We ran PBE+D3(BJ) on ordered MgS₀.₅Te₀.₅ (space group P3m1, No. 156) (under biaxial strain of +2% in the (11-20) plane) (remark: without LO-TO splitting) and found that its highest zone-center phonon frequency is 342 cm⁻¹.
We ran GFN1-xTB (tight binding) on Ge2Si3 (space group R3m) (+1% biaxial strain in the (0001) plane) and found that its mean electron effective mass is 0.33 electron masses.
When a free-standing 2D crystal of SSeW (biaxially strained in plane by +3%) is calculated with GFN1-xTB (tight binding) (remark: without LO-TO splitting), the highest zone-center phonon frequency is 406 cm⁻¹.
When Cd2SeTe (space group P3m1) (-1.5% biaxial strain in the (11-20) plane, other dimensions held) is calculated with HSE06@PBE, the computed band gap is 1.03 eV.
We ran DFT (r2SCAN) on Ti3Mo3Al2C4 (space group P3m1) (at 7.5 GPa) and found that its volume is 12.0 Å³ per atom.
We ran rev-vdW-DF2 on AlBi₂Cl₂Nb (space group P2/m, No. 10) and found that its formation energy is -0.39 eV per atom.
We ran rigid-ion Morse (force field) on orthorhombic strontium stannate (space group Pnma, No. 62) (uniaxial [010] strain of +2%, laterally clamped) and found that its energy relative to the unstrained cell is 3.977 meV/atom and its uniaxial stress, positive in tension is 4.655 GPa.
When CNNb₂ (space group R-3m, No. 166) (under biaxial strain of -0.75% in the (0001) plane) is calculated with DFT (PBEsol), the volume is 10.7 Å³ per atom.
When Ba₃O₉Sn₂Zr (space group P4/mmm, No. 123) (+0.5% [001] uniaxial strain) is calculated with DFT (PBEsol), the energy relative to the unstrained cell is 0.234 meV/atom and the uniaxial stress, positive in tension is 1.257 GPa.
When CoNiSi₄ (space group R-3m, No. 166) is calculated with MACE-MPA-0 (machine-learned potential), the volume is 13.2 Å³ per atom.
We ran HSE06@PBE on ordered Ga₀.₅Al₁.₅O₃ (space group Cm, No. 8) and found that its computed band gap is 5.43 eV. When Ga0.5Al1.5O3 (alloy, R-3c) is measured, the band gap is 7.88 eV (film, XPS energy-loss onset).
When rock-salt CaS (space group Fm-3m) (at 0.5 GPa) is calculated with DFT (r2SCAN), the volume is 23.0 Å³ per atom. Experimentally, CaS (Fm-3m) at ambient pressure has a volume of 23.03 Å³/atom (diffraction).
We ran DFT (LDA) on K2ClBr (space group R-3m) and found that its volume is 30.0 Å³ per atom.
When Hf₂N₅TaTi₂ (space group Imm2, No. 44) is calculated with DFT (PBEsol), the volume is 10.4 Å³ per atom.
We ran WC on BeInP (space group P4/nmm, No. 129) (remark: doubtful: it includes the strain energy of another functional's geometry) and found that its formation energy is -0.10 eV per atom.
We ran MACE-MPA-0 (machine-learned potential) on Li8HfO6 (space group R-3) and found that its volume is 9.1 Å³ per atom.
We ran MACE-MPA-0 (machine-learned potential) on ordered Si₀.₅Ge₀.₅ (space group Cm, No. 8) (at 1 GPa) and found that its volume is 21.5 Å³ per atom.
When alpha-gallium(III) nitride (+2% biaxial strain parallel to (0001), zero out-of-plane strain) is calculated with GFN1-xTB (tight binding) (remark: without LO-TO splitting), the highest zone-center phonon frequency is 444 cm⁻¹. In experiments on unstrained GaN (P63mc), the highest zone-centre phonon is 692 cm⁻¹ (300 K, inelastic x-ray scattering).
When CaO₂Zn (space group P3m1, No. 156) (under biaxial strain of -2% in the (0001) plane) is calculated with rigid-ion Morse (force field), the volume is 11.0 Å³ per atom.
We ran SevenNet-l3i5 (machine-learned potential) on Li2TaNbO6 (space group R-3) (-1.5% uniaxial strain along [1-100]) and found that its energy relative to the unstrained cell is 1.511 meV/atom and its uniaxial stress, positive in tension is -2.921 GPa.
We ran DFT (PBE) on GeCd3Zn2O6 (space group P3m1) and found that its formation energy is -1.09 eV per atom.
We ran DFT (PBE) on ZrTiN2 (space group P4/mmm) (+1% uniaxial strain along [001]) and found that its density of states within about 0.2 eV of the Fermi level is 0.436 states/eV per atom, its energy relative to the unstrained cell is 1.429 meV/atom and its uniaxial stress, positive in tension is 4.423 GPa.
When rock-salt scandium mononitride (under biaxial strain of -1.5% in the (001) plane) is calculated with DFT (PBE), the density is 4.375 g/cm³, the mean distance to the nearest neighbour is 2.219 Å, the shortest distance from N to its first shell of neighbours is 2.219 Å, the longest distance from N to its first shell of neighbours is 2.272 Å and the strain normal to the (001) plane is 0.823 %. As measured, unstrained ScN (cubic, Fm-3m) has a density of 4.21 g/cm³ (theoretical density).
When MgO₄Pb₃ (space group I4mm, No. 107) (+2.25% biaxial strain parallel to (001), zero out-of-plane strain) is calculated with HSEsol, the computed smallest direct gap is 3.122 eV.
We ran DFT (PBEsol) on AlIn₃N₆Y₂ (space group Pmm2, No. 25) (at 4 GPa) and found that its lattice constant a is 3.256 Å, its lattice constant b is 4.653 Å, its lattice constant c is 9.758 Å, its density is 7.113 g/cm³, its mean distance to the nearest neighbour is 2.255 Å and its mean distance from the Y site to its 6 nearest neighbours is 2.327 Å.
We ran r2SCAN+rVV10 on Ta2O5 (space group Cmmm) and found that its hole mass (harmonic mean over directions) is 2.092 m_e.
We ran r2SCAN+D3(BJ) on SSe₃TaW (space group Pm, No. 6) (+1.5% [100] uniaxial strain) and found that its longest distance from W to its first shell of neighbours is 2.570 Å and its mean transverse strain is -0.270 %.
We ran DFT (PBE) on cadmium germanium nitride (space group P2₁/c, No. 14) and found that its formation energy is 0.13 eV per atom.
When BaIn₄Si₃ (space group P4/mmm, No. 123) (+1.6% [100] uniaxial strain) is calculated with revPBE, the density of states within about 0.2 eV of the Fermi level is 0.470 states/eV per atom, the energy relative to the unstrained cell is 0.326 meV/atom and the uniaxial stress, positive in tension is 0.161 GPa.
We ran DFT (PBE) on ordered Sn₀.₃₇₅Si₀.₁₂₅Ge₀.₅ (space group P-43m, No. 215) (remark: doubtful) and found that its density of states within about 0.2 eV of the Fermi level is 0.037 states/eV per atom.
We ran SevenNet-l3i5 (machine-learned potential) on Cr2CoTl (space group Fm-3m) and found that its volume is 14.8 Å³ per atom.
When MgO₃Sn₂ (space group P4/nmm, No. 129) (under biaxial strain of -2.25% in the (001) plane) is calculated with PBE0@PBE, the computed band gap is 2.21 eV.